Calculated properties

* perovskite LaScO$_3$, +1.2% uniaxial strain parallel to [010]: GW (G0W0 from r2SCAN) calculated smallest direct gap 6.595 eV; vs experiment: unstrained LaScO3 (Pnma): band gap 6.0 eV (onset of optical conductivity)